Computed values

| crystal | symmetry | functional | remark | result | experimental value |
|---|---|---|---|---|---|
| M'-LuTaO4 | P2/c | PET-OMat-S (machine-learned potential) | - | average lattice thermal conductivity at room temperature 5.429 W m-1 K-1; directionally averaged lattice thermal conductivity at room temperature without isotope scattering 5.432 W m-1 K-1 | - |
| 1T-SnSe2 | P-3m1 | r²SCAN+D3(BJ) | - | average lattice thermal conductivity at room temperature 6.931 W m-1 K-1; lattice thermal conductivity perpendicular to the c axis at room temperature 9.690 W m-1 K-1; directionally averaged lattice thermal conductivity at room temperature without isotope scattering 7.064 W m-1 K-1 | thermal conductivity 6.9 W/(m K) (single crystal, in the basal plane, 300 K, laser flash) |
| AgAl2CuS4 | I-42m, tetragonal | r²SCAN | doubtful: two programs disagree under PBEsol | average lattice thermal conductivity at room temperature 3.498 W m-1 K-1; lattice thermal conductivity perpendicular to the c axis at room temperature 4.310 W m-1 K-1; c-axis lattice thermal conductivity at room temperature 1.872 W m-1 K-1; directionally averaged lattice thermal conductivity at room temperature without isotope scattering 3.513 W m-1 K-1 | - |
| F4RbY | P4/mmm, tetragonal | PET-MAD-S 1.6 (machine-learned potential) | - | average lattice thermal conductivity at room temperature 4.293 W m-1 K-1; lattice thermal conductivity perpendicular to the c axis at room temperature 5.064 W m-1 K-1; c-axis lattice thermal conductivity at room temperature 2.751 W m-1 K-1; directionally averaged lattice thermal conductivity at room temperature without isotope scattering 4.299 W m-1 K-1 | - |